Calculated properties

Q: What does DFT (r2SCAN) give for NdFeO3 [Pnma]?
A: The atomic volume is 11.8 A^3/atom.
In the lab, it shows a volume of 11.82 Å³/atom (293 K, diffraction).

Q: What does DFT (r2SCAN) give for the (111) surface plane of Fe₅Ir [Cmmm]?
A: The work function is 4.07 eV.

Q: What does DFT (r2SCAN) give for Ba₃Y₂WO₉ [Immm]?
A: The atomic volume is 15.5 A^3/atom.

Q: What does DFT (r2SCAN) give for SrCo₄O₈ [R3̄m] (remark: the magnetic order is undecided)?
A: The magnetization M is 0.15 μB/atom.

Q: What does hybrid DFT (HSE06) give for calcite-type gallium borate?
A: The calculated energy gap is 6.26 eV.

Q: What does DFT (r2SCAN) give for Al₁₅Sn₈WO₃₂ [P1]?
A: The calculated energy gap is 1.30 eV.

Q: What does DFT (PBEsol) give for Hf₂PdSb₃ [P4̄m2]?
A: The atomic volume is 21.5 A^3/atom.

Task: estimate the r2SCAN+rVV10 result for HoBiS₃ [Pnma] (elements: metals).
Answer: minimum anti-site pair energy -0.19 eV

Q: What does hybrid DFT (HSE06) give for Rb₄CaCl₆ [R3̄c]?
A: The calculated energy gap is 6.45 eV.

Q: What does DD-r2SCANH with spin-orbit coupling give for Mg5SeS4 [I4/mmm]?
A: The excess of the smallest direct bandgap over the fundamental bandgap at the DD-r2SCANH level is 0.14 eV.

Task: estimate the DFT (r2SCAN) result for Nd₄ZrN₅ [I4] (remark: 4f levels left out).
Answer: calculated energy gap 0.00 eV

Task: estimate the DFT (r2SCAN) result for ordered MgSe₀.₅S₀.₅ [R3̄m].
Answer: atomic volume 18.9 A^3/atom

Q: What does r2SCAN (on a learned potential's structures, which DFT didn't relax again where its forces were small, with any size correction from that potential's own relaxations) give for HfZr3O8 [P-1]?
A: The diffusion barrier of interstitial copper along the most favourable path is 1.734 eV.

Task: estimate the r2SCAN+U result for orthorhombic Y2W3O12 [Pbcn].
Answer: magnetization M 0.00 μB/atom

Q: What does DFT (r2SCAN) give for the (211) surface plane of ScCuZn [Amm2]?
A: The surface energy per unit area is 1.56 J m⁻².

Q: What does DFT (r2SCAN) give for LiMgPdSn [F4̄3m]?
A: The mass density is 6.32 g cm⁻³, the E_hull (compound itself excluded from the hull) is -35 meV/atom, the E_coh per atom is 3.25 eV/atom and the electronic density of states at the Fermi level N(E_F) is 0.26 per eV per atom.

Task: estimate the the study of a defect (r2SCAN+rVV10, against HSE06's band edges) result for the point defect P_Te in Ga₇Te₁₀ [R32].
Answer: defect formation energy for a midgap Fermi level, minimized over the allowed atomic chemical potentials 0.46 eV

Task: estimate the r2SCAN+rVV10 result for a neutral Ag vacancy in Ag2MgSiTe4 [I-4] (Ag-rich).
Answer: ΔE_f 0.51 eV

Q: What does DFT (r2SCAN) give for YMgRhIn₃ [Pmma]?
A: The mass density is 7.16 g cm⁻³, the E_hull (compound itself excluded from the hull) is -19 meV/atom, the E_coh per atom is 3.67 eV/atom and the electronic density of states at the Fermi level N(E_F) is 0.32 per eV per atom.

Task: estimate the DFT (r2SCAN) result for BaNi2Si [Pmmn].
Answer: magnetization M 0.00 μB/atom

Q: What does DFT (r2SCAN) give for alpha'-Sr2SiO4 [Pnma]?
A: The electronic dielectric permittivity ε_el (r2SCAN meta-GGA) is 3.10.

Q: What does DFT (r2SCAN) give for Hf₅ZrN₃ [C2/m]?
A: The atomic volume is 15.5 A^3/atom.

Task: estimate the DFT (r2SCAN) result for Al2HfO5 [Cmcm].
Answer: bulk modulus K 178 GPa

Q: What does hybrid DFT (HSE06) give for MgSnF6 [R-3]?
A: The calculated E_g^dir is 7.80 eV.